Calculated properties

Q: What does HISS+SOC give for B6P2AsSb3 in P3m1?
A: The calculated E<sub>g</sub> is 0.9 eV.

Task: estimate the GW (G₀W₀@r2SCAN) result for delafossite silver indium oxide in R-3m (+2.4% [1-100] uniaxial strain, lateral dimensions fixed).
Answer: calculated E<sub>g</sub> 1.7 eV
In experiments on unstrained AgInO2 (R-3m), the optical gap is 1.9 eV (optical onset).

Q: What does AM05 give for 2H-silicon carbide in P6<sub>3</sub>mc?
A: The calculated E<sub>g</sub> is 2.1 eV.
In the lab, it shows a band gap of 3.3 eV (2H, 298 K, indirect, approximate).

Task: estimate the HSE06 hybrid DFT result for YPd3P in I4mm.
Answer: calculated E<sub>g</sub> 0.0 eV

Task: estimate the WC result for TiMo<sub>2</sub>Ru<sub>3</sub> in P4/mmm.
Answer: calculated E<sub>g</sub> 0.0 eV

Task: estimate the r2SCAN meta-GGA result for SnB<sub>2</sub>TiO<sub>6</sub> in R-3 (biaxially strained by +0.8% in the (11-20) plane).
Answer: calculated E<sub>g</sub> 2.2 eV

Q: What does DFT-LDA give for Cd2SSe in P-4m2 (+3% biaxial strain in the (110) plane)?
A: The calculated E<sub>g</sub> is 0.4 eV.

Task: estimate the HSE06 hybrid DFT result for In<sub>3</sub>BP<sub>3</sub>Sb in Amm2.
Answer: calculated E<sub>g</sub> 1.0 eV

Q: What does TM give for AlSiS in R-3m (pressure: 2 GPa)?
A: The calculated E<sub>g</sub> is 0.7 eV.

Q: What does r2SCAN meta-GGA give for YAg2 in I4/mmm?
A: The calculated E<sub>g</sub> is 0.0 eV.

Task: estimate the HSE12s result for InSbNAs in R3m (constrained to the InGaNAs lattice).
Answer: calculated E<sub>g</sub> 0.0 eV

Q: What does vdW-DF-cx give for Ba<sub>2</sub>LuPO<sub>6</sub> in Fm-3m?
A: The calculated E<sub>g</sub> is 4.2 eV.